Simulation summary

AlB3N4 (#215), -1% uniaxial deformation along [110] by PBEsol → theoretical bandgap 3.33 eV
Cs2Bi2O5 (P1), -0.75% uniaxial strain along [100] by PBEsol → theoretical bandgap 1.44 eV
zinc-blende ZnSe (F-43m), -3% uniaxial strain along [001] by HSE06 → theoretical bandgap 2.36 eV [measured: unstrained ZnSe (F-43m): band gap 2.82 eV]
Li2Ba2PAs (#187) by CAM-B3LYP → theoretical bandgap 4.22 eV
BiSbGeO5 (Cm), +0.8% uniaxial strain along [001] by r2SCAN → theoretical bandgap 2.80 eV
BaPt3Cu2 (#191) by HSE06 → theoretical bandgap 0.00 eV
MoCoSi (P-62m) by HISS → theoretical bandgap 0.00 eV
InSnO3 (#162) by HSE06+D3(BJ) → theoretical bandgap 2.41 eV
Cd3BiBr2Cl (#6) by sX-LDA → theoretical bandgap 0.29 eV
Mg8SeSTe6 (#6) by HSE06 → theoretical bandgap 3.28 eV
LiGaS2 (#122), at the lattice parameters of LiAlS2 by r2SCAN0 → theoretical bandgap 5.27 eV [measured: unstrained LiGaS2 (orthorhombic Pna21): band gap 4.15 eV (single crystal, optical absorption)]
ZnHfN2 (#122), (001)-plane biaxial strain: +2.4%, cell clamped out of plane by HSEsol → theoretical bandgap 3.26 eV
W2MoS6 (#8) by HLE17 → theoretical bandgap 1.07 eV
Hf2Ta2Al3 (#191) by r2SCAN → theoretical bandgap 0.00 eV
RuCoNiAl3 (P4mm), -2% biaxial strain in the (001) plane by HSE12 → theoretical bandgap 0.00 eV
SnGe4SSe4 (#160), -1% uniaxial deformation along [0001] by HSE06 → theoretical bandgap 0.63 eV